Calculated properties

At the DFT (r2SCAN) level, Ni<sub>4</sub>MgAs<sub>2</sub> (P4<sub>2</sub>/mnm, #136) shows a B<sub>0</sub> of 150 GPa. According to r2SCAN+rVV10, Ge<sub>2</sub>SeS (R3m, #160) has a V/N of 22.4 Å³ per atom. According to r2SCAN+rVV10, the (001) facet of InAg<sub>3</sub>F<sub>6</sub> (P2<sub>1</sub>/c, #14) (remark: about 0.5 eV less on a face of like energy) has an ionization potential (semilocal DFT) of 6.76 eV and an electron affinity (semilocal DFT) of 5.55 eV. According to HSEsol, NiBeF<sub>6</sub> (R-3, #148) has a net magnetic moment μ of 0.00 μB/atom. According to r2SCAN+rVV10, CsLi3Ba3Pt3 (P4/nmm) (remark: the magnetic order is undecided) has a net magnetic moment μ of 0.03 μB/atom. At the DFT (r2SCAN) level, the (111) surface of Sr3La5Mn4Ta4O24 (P1) shows a surface energy of 0.90 J/m^2. According to r2SCAN+rVV10, the (10-1) facet of BaSb<sub>2</sub>Te<sub>4</sub> (C2/m, #12) has a surface energy of 0.21 J/m^2. According to DFT (r2SCAN), PtSc<sub>2</sub>Si<sub>6</sub> (Cmmm, #65) has a ρ<sub>calc</sub> of 5.11 g/cm³, a ΔE vs. competing phases of 132 meV atom⁻¹, a cohesion energy of 5.13 eV atom⁻¹ and a N(E<sub>F</sub>) of 0.28 per eV per atom. At the DFT (r2SCAN) level, the (110) facet of ZnCuLi<sub>2</sub> (Fm-3m, #225) shows a surface energy of 0.76 J/m^2. At the DFT (r2SCAN) level, He<sub>i</sub> in Al<sub>3</sub>Pd<sub>2</sub>Y (P6/mmm, #191) shows a net cell magnetic moment change ΔM for one added He atom of 0.00 μB. At the DFT (r2SCAN) level, V<sub>3</sub>KS<sub>6</sub> (P-62m, #189) shows an E<sub>form</sub> of -1.22 eV atom⁻¹. According to derived from HSE06, and from the study of self-trapping (r2SCAN, with the carrier's self-interaction removed), with any spin-orbit correction, HgCaRb<sub>2</sub>F<sub>6</sub> (R3, #146) has a theoretical self-trapped electron level above the VBM (any SOC correction included in the gap) of 1.53 eV. According to DFT (r2SCAN), ScHf<sub>5</sub>O<sub>12</sub>H (P2<sub>1</sub>/c, #14) has a ρ<sub>calc</sub> of 8.97 g/cm³, a ΔE vs. competing phases of 13 meV atom⁻¹ and a cohesion energy of 7.38 eV atom⁻¹. At the DFT (r2SCAN) level, Zr<sub>2</sub>LaN<sub>3</sub> (P6<sub>3</sub>/mmc, #194) shows a shear modulus G of 132 GPa and a Young's modulus E of 325 GPa. At the DFT (r2SCAN) level, Nb<sub>3</sub>Bi<sub>2</sub>BaCsO<sub>12</sub> (R32, #155) (temperature: 1200, phases: crystal) shows a crystal volume V at T = 1200 K from ab initio MD of 19.12 Å³ per atom. According to r2SCAN+U, ZnCuF<sub>5</sub> (P2<sub>1</sub>/c, #14) has an E<sub>form</sub> of -1.98 eV atom⁻¹. As measured, CuGaS2 (I-42d) has a band gap of 2.5 eV (10 K, free-exciton photoluminescence), a band gap of 2.43 eV (chalcopyrite) and a density of 4.45 g/cm³ (single crystal). According to hybrid DFT (HSE06), chalcopyrite CuGaS2 (I-42d) has a theoretical smallest direct gap of 2.15 eV, a theoretical electronic band gap E<sub>g</sub> with SOC included of 2.14 eV, a ρ<sub>calc</sub> of 4.32 g/cm³ and a ΔE vs. competing phases of -103 meV atom⁻¹. At the DFT (r2SCAN) level, CsPt5InTe2 (P4/mmm) shows a V/N of 23.1 Å³ per atom. At the the study of doping limits (r2SCAN+rVV10, against HSE06's band edges) level, KSiTe (Fm-3, #202) shows an E<sub>F</sub> − E<sub>V</sub> at the p-type doping limit of 0.51 eV, an n-type pinning energy below the CBM of -0.75 eV and a lower of the n-type and p-type doping limits of -0.75 eV. According to DFT (r2SCAN), CaZr4O4 (P2/m) has an E<sub>form</sub> of -2.50 eV atom⁻¹. At the r2SCAN+rVV10 level, GaPb<sub>5</sub>Cs<sub>6</sub>Br<sub>18</sub> (P-1, #2) shows a net magnetic moment μ of 0.00 μB/atom. According to DFT (r2SCAN), Ta26C27 (R-3m) has a B<sub>0</sub> of 326 GPa. At the hybrid DFT (HSE06) level, CrHgPb<sub>2</sub>O<sub>6</sub> (P-1, #2) shows a theoretical bandgap energy of 2.76 eV. According to r2SCAN+rVV10, the (100) facet of ThGeS<sub>4</sub> (I4<sub>1</sub>/a, #88) has a surface energy of 0.61 J/m^2. At the hybrid DFT (HSE06) level, Hg2SiO4 (Fddd) shows a V/N of 15.1 Å³ per atom. According to DFT (PBEsol), Y4Pt2N (Fd-3m) (remark: without spin-orbit coupling) has a theoretical bandgap energy of 0.08 eV. According to hybrid DFT (HSE06), GdNaI<sub>4</sub> (P2/m, #10) has a theoretical bandgap energy of 3.40 eV. According to r2SCAN+D4, Bi<sub>3</sub>Sb<sub>2</sub>Br<sub>2</sub> (R-3m, #166) has a ρ<sub>calc</sub> of 7.40 g/cm³, a ΔE vs. competing phases of 132 meV atom⁻¹ and a N(E<sub>F</sub>) of 0.72 per eV per atom. At the DFT (r2SCAN) level, Cu<sub>10</sub>Ni<sub>5</sub>C<sub>2</sub> (P-3m1, #164) shows a theoretical bandgap energy of 0.00 eV. At the DFT (r2SCAN) level, the (10-11) facet of Co<sub>4</sub>Si<sub>3</sub>P (R3, #146) (ISPIN = 1) shows a surface energy of 1.40 J/m^2. At the r2SCAN+rVV10 level, MoPb<sub>12</sub>KS<sub>14</sub> (P1, #1) shows an E<sub>form</sub> of -0.70 eV atom⁻¹. At the r2SCAN+U level, Ti<sub>3</sub>V<sub>2</sub>WP<sub>6</sub>O<sub>24</sub> (R3, #146) (remark: the magnetic order is undecided) shows a largest local moment of 2.34 μB, a μ_0M_s of 0.10 T and an E(lowest non-FM order) − E(FM) of -55 meV per magnetic atom.